## TaNbN2 (space group C2)
PBE results
volume: 10.9 Å³ per atom

## Mg2HgSeTe2 (space group P3m1, No. 156), (0001) biaxial strain, ε∥ = +2.4%, ε⊥ = 0
LDA results
calculated band gap Eg: 0.20 eV

## MoRuN2 (space group P3m1), at 10 GPa
rSCAN results
density of electronic states g(E) within roughly 0.2 eV on either side of the Fermi level: 0.611 states/eV per atom

## β-SbO2
PBEsol results
min. NN distance for Sb: 1.979 angstrom

## Cd4CuGaO6 (space group P2/m)
PBEsol results
ΔHf: -1.06 eV/atom

## TaSe2, freestanding sheet, both in-plane lattice constants changed by -1.2%
PET-OMAD-S (machine-learned potential) results
E_strained − E_unstrained: 3.461 meV atom⁻¹
average in-plane stress (tensile positive): -1.407 N/m

## cubic BN
PBE results
a-axis lattice constant: 3.624 angstrom
theoretical density: 3.463 g/cm3
mean nearest-neighbour (NN) spacing: 1.569 angstrom
shortest bond length from N to its first coordination sphere: 1.569 angstrom
longest center-to-vertex distance in the N coordination polyhedron: 1.569 angstrom
experiment: a = 3.6 Å (cubic), density = 3480 kg/m³ (cubic (β))

## PdPt3GeSi3 (space group Pm, No. 6), +3% (100) biaxial strain
PBEsol results
volume: 15.6 Å³ per atom

## ordered Hg0.5Mg0.5S (space group P3m1, No. 156)
PBE+D3(BJ) results
c13: 42.25 GPa
c33: 90.16 GPa
c44: 12.90 GPa
νH: 0.379
isotropic aggregate VP: 3.958 km s⁻¹
transverse sound velocity vt of the polycrystalline aggregate: 1.748 km s⁻¹

## InAlN2 (space group P3m1), +1.5% uniaxial strain along [0001]
HSE06@PBE results
calculated band gap Eg: 1.19 eV
experiment: Al0.5In0.5N (alloy, wurtzite, P63mc): optical gap = 2.56 eV (film, sputtered on sapphire, degenerate n-type 10^20-10^21 cm-3, Burstein-Moss shifted)

## Ti3LaB (space group Pm-3m)
MACE-MPA-0 (machine-learned potential) results
isotropic aggregate VP: 4.026 km s⁻¹
transverse sound velocity vt of the polycrystalline aggregate: 1.789 km s⁻¹
Debye temperature from elastic constants: 225.7 K

## tetrataenite (FeNi)
PBEsol results
magnetization M: 1.64 Bohr magnetons per atom
experiment: Fe0.5Ni0.5 (alloy, Fm-3m): saturation moment per atom = 1.56 μB (single crystal, 300 K, disordered, volume magnetization)

## Sn4PbS5 (space group I4/mmm, No. 139), -0.75% (001) biaxial strain
r2SCAN results
E_strained − E_unstrained: 1.441 meV atom⁻¹
avg. in-plane stress (+ = tension): -1.235 GPa

## HfSi (space group P63/mmc, No. 194)
PBEsol results
remark: doubtful
density of electronic states g(E) within roughly 0.2 eV on either side of the Fermi level: 0.291 states/eV per atom
mean Fermi velocity ⟨vF⟩: 4.920 10⁵ m/s

## ordered Ge0.75Si0.25 (space group C2/m, No. 12), -2% (001) biaxial strain
PBEsol results
remark: without LO-TO splitting
highest optical phonon frequency at Γ: 478 cm⁻¹

## InTe (space group R3m, No. 160)
PBE+D4 results
volume: 35.5 Å³ per atom
experiment: InTe (Fm-3m): volume = 29.22 Å³/atom (diffraction)

## TiAl2SrO6 (space group R32, No. 155), under an applied pressure of 2.5 GPa
r2SCAN results
hole effective mass mh* harmonically averaged over directions: 1.316 m0

## SnZnCu2Se4 (space group I-42m, No. 121), -0.8% (110) biaxial strain
PBEsol results
volume: 22.5 Å³ per atom
experiment: unstrained SnZnCu2Se4 (I-42m): volume = 22.93 Å³/atom (diffraction)

## Au3RbNI (space group P3m1, No. 156)
PBE results
remark: doubtful: it includes the strain energy of another functional's geometry
ΔHf: 0.13 eV/atom

## HfWSi2O8 (space group Imm2, No. 44), +2% (001) biaxial strain
PET-OMat-S (machine-learned potential) results
volume: 10.6 Å³ per atom

## Ni4PdPtMn2 (space group Pmmm, No. 47)
PBE results
magnetization M: 1.22 Bohr magnetons per atom

## Zn2SrSb2 (space group P-3m1, No. 164), +3% strain applied along the [11-20] axis
RPBE results
volume: 29.9 Å³ per atom
experiment: unstrained Zn2SrSb2 (P-3m1): volume = 27.06 Å³/atom (diffraction)

## PbCdTe2 (space group P4/mmm), at 1.5 GPa
SCAN results
density of electronic states g(E) within roughly 0.2 eV on either side of the Fermi level: 0.195 states/eV per atom
mean Fermi velocity ⟨vF⟩: 5.625 10⁵ m/s

## WSnNa2O6 (space group R-3, No. 148)
PBEsol results
a-axis lattice constant: 5.489 angstrom
lattice constant c: 13.54 angstrom
theoretical density: 6.268 g/cm3
mean nearest-neighbour (NN) spacing: 2.018 angstrom